cubic rhodium antimonide (RhSb3) [Im-3, cubic] by DFT (r2SCAN) => atomic volume 25.2 Å³/atom; vs expt.: volume 24.59 Å³/atom (diffraction)